Calculated properties

trigonal strontium zinc phosphide SrZn2P2 (P-3m1) | evGW0 from PBE | lowest direct quasiparticle bandgap at the evGW₀ level: 1.86 eV [lab value: smallest direct gap 1.89 eV (powder, diffuse reflectance)]
tetragonal lithium strontium calcium hydride Li2SrCaH6 (P4/mmm) | evGW0 from PBE | lowest direct quasiparticle bandgap at the evGW₀ level: 3.72 eV
Ca2NCl (R-3m) | evGW0 from PBE | lowest direct quasiparticle bandgap at the evGW₀ level: 4.35 eV
orthorhombic potassium selenide K2Se3 (Cmc21) | evGW0 from r2SCAN | lowest direct quasiparticle bandgap at the evGW₀ level: 2.27 eV
orthorhombic rubidium nickel sulfide Rb2Ni3S4 (Fmmm) | evGW0 from r2SCAN | lowest direct quasiparticle bandgap at the evGW₀ level: 1.96 eV
Li5GeN3 (Imm2) | evGW0 from PBE | lowest direct quasiparticle bandgap at the evGW₀ level: 3.64 eV
tetragonal calcium magnesium rhodium hydride CaMgRhH5 (P4/nmm) | evGW0 from PBE | lowest direct quasiparticle bandgap at the evGW₀ level: 2.12 eV
monoclinic rubidium bromide Rb7Br9 (P2/m) | evGW0 from r2SCAN | lowest direct quasiparticle bandgap at the evGW₀ level: 5.47 eV
tetragonal CuBS2 (I-42d) | evGW0 from PBE | lowest direct quasiparticle bandgap at the evGW₀ level: 2.68 eV [lab value: optical gap 3.61 eV (at an unstated temperature, by diffuse reflectance, on a powder)]
MgC2 (P42/mnm) | evGW0 from PBE | lowest direct quasiparticle bandgap at the evGW₀ level: 5.15 eV
tetragonal lithium zinc chloride Li2ZnCl4 (I-42m) | evGW0 from PBE | lowest direct quasiparticle bandgap at the evGW₀ level: 8.29 eV
calcite-type AlBO3 (R-3c) | evGW0 from r2SCAN | lowest direct quasiparticle bandgap at the evGW₀ level: 9.90 eV
trigonal AlSrSiH (P3m1) | evGW0 from PBE | lowest direct quasiparticle bandgap at the evGW₀ level: 1.74 eV
monoclinic BaB2O4 (P21/c) | evGW0 from r2SCAN | lowest direct quasiparticle bandgap at the evGW₀ level: 8.86 eV
monoclinic LiBO2 (Cc) | evGW0 from r2SCAN | lowest direct quasiparticle bandgap at the evGW₀ level: 12.37 eV [lab value: LiBO2 (P21/c): optical gap 7.56 eV (vacuum-UV transmission cutoff)]
hexagonal CdSO4 (P6222) | evGW0 from PBE | lowest direct quasiparticle bandgap at the evGW₀ level: 6.74 eV
orthorhombic Na2RbBO3 (Pmmn) | evGW0 from r2SCAN | lowest direct quasiparticle bandgap at the evGW₀ level: 7.14 eV
orthorhombic potassium cadmium zinc phosphide K2CdZnP2 (Ibam) | evGW0 from PBE | lowest direct quasiparticle bandgap at the evGW₀ level: 1.58 eV
K2PdI2Br4 (I4/mmm) | evGW0 from PBE | lowest direct quasiparticle bandgap at the evGW₀ level: 1.07 eV
Pd3S4Br2 (C2/m) | evGW0 from PBE | lowest direct quasiparticle bandgap at the evGW₀ level: 1.30 eV
trigonal strontium aluminum tin hydride SrAlSnH (P3m1) | evGW0 from PBE | lowest direct quasiparticle bandgap at the evGW₀ level: 1.74 eV
CaSO4 (I41/a) | evGW0 from r2SCAN | lowest direct quasiparticle bandgap at the evGW₀ level: 10.41 eV
triclinic Ca(H2SO4)(SO4)·H2O (P-1) | evGW0 from r2SCAN | lowest direct quasiparticle bandgap at the evGW₀ level: 10.06 eV
Li3TaO4 (P2/c) | evGW0 from r2SCAN | lowest direct quasiparticle bandgap at the evGW₀ level: 7.67 eV [lab value: Li3TaO4 (alloy, Fm-3m): smallest direct gap 4.95 eV (diffuse reflectance)]
Na2HgO2 (I4/mmm) | evGW0 from PBE | lowest direct quasiparticle bandgap at the evGW₀ level: 3.69 eV
trigonal MgSO4 (P3121) | evGW0 from r2SCAN | lowest direct quasiparticle bandgap at the evGW₀ level: 10.15 eV
mixed-valence perovskite AuCsCl3 | evGW0 from PBE | lowest direct quasiparticle bandgap at the evGW₀ level: 1.30 eV
rhombohedral H6O13CaS3 (R3c) | evGW0 from r2SCAN | lowest direct quasiparticle bandgap at the evGW₀ level: 10.15 eV
tetragonal cesium palladium hydride Cs2PdH2 (I4/mmm) | evGW0 from PBE | lowest direct quasiparticle bandgap at the evGW₀ level: 2.70 eV
rhombohedral Li2SiTeO6 (R3) | evGW0 from r2SCAN | lowest direct quasiparticle bandgap at the evGW₀ level: 7.39 eV
orthorhombic cesium indium hydride CsInH2 (Cmcm) | evGW0 from PBE | lowest direct quasiparticle bandgap at the evGW₀ level: 1.89 eV
hafnon (HfSiO4) | evGW0 from r2SCAN | lowest direct quasiparticle bandgap at the evGW₀ level: 8.96 eV